Calculated properties

Compound  Symmetry  Case  Theory  Result  experiment
orthorhombic TiO2(001) surface  Pnma, no. 62  9.0 Å film  DFT-PBEsol  ionization potential 6.64 eV  TiO2 (P42/mnm): ionisation energy 7.36 eV (single crystal, (001) face, photoelectron spectroscopy)
Li2In2SeS3  C2  P substituting for S (site 2 of 2), 16.7% P  r²SCAN+D4  total spin moment ms of the cell 1 Bohr magnetons; largest atomic spin magnetic moment 0.445 Bohr magnetons  -